Within HSE06, cubic N<sub>2</sub>Np (Fm-3m) is found to have a magnetic moment of 0.3 μB/atom.
Within HSE06, RhIrRu4Si2 (P-4m2, #115) (constrained to the Fe4IrRhSi2 lattice) is found to have a calculated band gap of 0.0 eV.
Within rMS-RPBEl, IrCu3Al4 (P4/mmm) is found to have a density of states within about 0.2 eV of the Fermi level of 0.323 states/eV per atom.
Within MACE-MPA-0 (machine-learned potential), trigonal ordered Cs<sub>0.5</sub>K<sub>2</sub>Li<sub>0.5</sub>Bi (P3m1) is found to have a formation energy of -0.3 eV/atom.
tetragonal Ta<sub>8</sub>V (I4/mmm) (at the lattice parameters of VMo<sub>8</sub>) was studied in r²SCAN, where its density of states within about 0.2 eV of the Fermi level equals 1.139 states/eV per atom, its shear modulus (Hill average) equals 93.85 GPa, its Young's modulus (Hill average) equals 256.3 GPa, its elastic constant C11 equals 438.7 GPa, its elastic constant C12 equals 259.4 GPa and its elastic constant C13 equals 256.1 GPa.
Within HSE06+D3, monoclinic ClRhTe (C2/m) (shear strain of +1.2% between the [001] and [010] directions) is found to have a mean distance to the nearest neighbour of 2.518 Å, a shortest distance from Cl to its first shell of neighbours of 2.502 Å and a longest distance from Cl to its first shell of neighbours of 2.527 Å.
monoclinic C<sub>22</sub>H<sub>12</sub>S<sub>2</sub> (P2<sub>1</sub>) (under 6 GPa) was studied in rVV10, where its volume equals 8 Å³/atom. In the lab, C22H12S2 (P21) at ambient pressure shows a volume of 10.66 Å³/atom (293 K, diffraction).
trigonal CMoNTa (P3m1) ((0001)-plane biaxial strain: +1%) was studied in SevenNet-0 (machine-learned potential), where its energy relative to the unstrained cell equals 2.919 meV/atom and its mean in-plane stress, positive in tension equals 4.236 GPa.
Within HSE06+D3, monoclinic C<sub>6</sub>H<sub>4</sub>Br<sub>2</sub>S (P2<sub>1</sub>/c) (under 0.5 GPa) is found to have a calculated smallest direct gap of 3.590 eV and a hole mass (harmonic mean over directions) of 2.359 m_e.
monoclinic ordered Sn<sub>0.5</sub>GeSi<sub>1.5</sub>N<sub>4</sub> (Pm) was studied in MACE-MPA-0 (machine-learned potential), where its lowest optical phonon at the zone centre (negative if imaginary) equals 92.92 cm⁻¹.
triclinic Ag<sub>2</sub>Br<sub>2</sub>I<sub>2</sub>Zn (P1) was studied in PBEsol, where its shear modulus (Hill average) equals 6.70 GPa, its Young's modulus (Hill average) equals 17.72 GPa, its Poisson's ratio (Hill average) equals 0.323, its longitudinal speed of sound in a polycrystal equals 2.204 km/s and its transverse speed of sound in a polycrystal equals 1.126 km/s.
ScAuIn5 (P4/mmm) (-1% uniaxial strain along [001]) was studied in PBEsol, where its volume equals 23 Å³/atom.
cubic Ba<sub>2</sub>GaO<sub>6</sub>Ta (Fm-3m) was studied in DD-RSH-CAM, where its calculated band gap equals 6.5 eV.
tetragonal PdPtSi<sub>2</sub> (P4mm) was studied in LDA, where its density of states within about 0.2 eV of the Fermi level equals 0.175 states/eV per atom and its mean Fermi velocity equals 7.686 10⁵ m/s.
TiV2SSe5 (P3m1) was studied in PBEsol+DMFT, where its calculated band gap equals 0.0 eV.
Within PET-OMat-S (machine-learned potential), ZrNi2Zn3 (P6/mmm) is found to have a formation energy of -0.3 eV/atom.
rhombohedral Cl<sub>6</sub>Cu<sub>2</sub>InTl (R-3) (uniaxial strain ∥ [11-20]: -2.25%) was studied in evGW0@PBEsol, where its calculated smallest direct gap equals 3.275 eV.
Within r²SCAN, tetragonal Ag<sub>2</sub>MgSe<sub>4</sub>Sn (I-42m) ((110)-plane biaxial strain: -1.5%) is found to have a volume of 27 Å³/atom.
Ti5Cu6Al (Immm) was studied in PBEsol, where its lowest optical phonon at the zone centre (negative if imaginary) equals 50.62 cm⁻¹.
rhombohedral Ir<sub>3</sub>Sc<sub>4</sub> (R-3m) (uniaxial strain ∥ [11-20]: -0.5%) was studied in r²SCAN, where its lattice constant c equals 22.12 Å, its density equals 9.669 g/cm³, its mean distance to the nearest neighbour equals 2.743 Å, its shortest distance from Ir to its first shell of neighbours equals 2.731 Å, its longest distance from Ir to its first shell of neighbours equals 2.805 Å and its mean transverse strain equals 0.178 %.
trigonal S<sub>6</sub>Se<sub>2</sub>VW<sub>3</sub> (P3m1) was studied in rVV10, where its formation energy equals -0.8 eV/atom.
Pb5S2SeTe2 (I4mm) (at 2 GPa) was studied in PET-MAD-S 1.6 (machine-learned potential), where its volume equals 30 Å³/atom.
hexagonal STa (P6<sub>3</sub>/mmc) was studied in HSEsol, where its volume equals 15 Å³/atom.
ZrTi5C4 (P3m1) was studied in PBEsol, where its volume equals 13 Å³/atom.
Within PBEsol, monoclinic Cu<sub>2</sub>TaTi<sub>4</sub>W<sub>2</sub> (C2/m) is found to have a formation energy of 0.1 eV/atom.
orthorhombic Al<sub>3</sub>Co<sub>2</sub>Ni<sub>3</sub> (Amm2) (under 7.5 GPa) was studied in PBEsol+DMFT, where its largest lasting moment of a d shell in the paramagnet equals 0.659 μB, its largest instantaneous moment of a d shell equals 1.483 μB and its mass enhancement of the quasiparticles equals 1.867.
Within PBEsol, orthorhombic NaS (Cmce) (shear strain of +0.75% between the [100] and [010] directions) (remark: doubtful: it relaxed to a cell whose proportions differ from the given one's by over 8%) is found to have an electron effective mass of 0.56 m_e.
Within HSE06, rhombohedral Br<sub>6</sub>PdSr (R-3) (+2% strain along the [1-100] axis, no transverse cell relaxation) is found to have a calculated band gap of 1.9 eV.
kawazulite (Bi<sub>2</sub>SeTe<sub>2</sub>) (uniaxial strain ∥ [11-20]: +1.5%) was studied in optB86b-vdW, where its energy relative to the unstrained cell equals 1.136 meV/atom and its uniaxial stress, positive in tension equals 0.743 GPa.
Within PBEsol, rhombohedral AgPtSr<sub>2</sub> (R3m) is found to have a formation energy of -0.4 eV/atom.
LaNi2AsN (Cmcm) (+1.5% shear strain between [001] and [010]) was studied in PBEsol, where its reflectance at 589 nm equals 44.10 %, its refractive index at 589 nm equals 2.534, its extinction coefficient at 589 nm equals 2.375, its refractive index at 193 nm equals 2.179 and its extinction coefficient at 193 nm equals 1.566.
cubic Ag<sub>5</sub>La (F-43m) was studied in HSE06, where its formation energy equals -0.2 eV/atom.